Computed values

Compound; Symmetry; Theory; Bulk modulus [GPa]; measured
paralstonite BaCa(CO3)2; -; r2SCAN; 66; bulk modulus = 60 GPa (alstonite, earlier experiment)
SrAu2(SO4)4; C2/m, no. 12; r2SCAN; 24; -
BaCa2PtO5; Immm, no. 71; r2SCAN; 130; -
HfZr3Sn2; P-4m2; r2SCAN; 108; -
EuP6N12H4; Fmm2, no. 42; r2SCAN; 102; -
NiRhIr; Imm2, no. 44; r2SCAN; 297; -
Al2(CN2)3; R-3c; r2SCAN; 113; -
Mg4PdAg2In; R-3m; r2SCAN; 69; -
Y2Ni12Si7; P-6, no. 174; r2SCAN; 178; -
Ba3Mg4Au4; Immm, no. 71; r2SCAN; 42; -
Ba2MnTaO6; I4/mmm, no. 139; r2SCAN+U; 147; -
Mg2NbMoO6; R3; r2SCAN+U; 180; -
BaIr4Bi12; Im-3, no. 204; r2SCAN+rVV10; 86; -
MgCrON; P4/mmm, no. 123; r2SCAN; 203; -
ZnNiSi2O6; C2/c, no. 15; r2SCAN+U; 109; -
ZrPdZn; P63/mmc; r2SCAN; 135; -
C10H24Cl4CuN4S2; P-1, no. 2; r2SCAN+rVV10; 17; -
Ca2MgRh2; Immm, no. 71; r2SCAN; 68; -
Sc5Ni4Ir; P4/mmm, no. 123; r2SCAN; 127; -
YAgSe2; P-3m1, no. 164; r2SCAN; 61; -
NbMnFeAl; F-43m, no. 216; r2SCAN; 144; -
Rb4MgF6; R-3c; r2SCAN; 31; -
HfZrRh2Bi2; Pm, no. 6; r2SCAN; 136; -
La4SiAsS2; P2/m, no. 10; r2SCAN+rVV10; 73; -
MnSnS4; P2/m; r2SCAN+rVV10; 37; -
Ag2Te4O11; P-1; r2SCAN; 92; -
CaLaMgSn; F-43m, no. 216; r2SCAN; 40; -
Hf3Zr6O; Cmc21; r2SCAN; 114; -
Hf3Al4C6; R-3m, no. 166; r2SCAN; 205; -
La5NiTe2; Pbam; r2SCAN+rVV10; 50; -
MgNbAu2; P4/mmm, no. 123; r2SCAN; 131; -
CaNiSi; P2_1/c, no. 14; r2SCAN; 60; -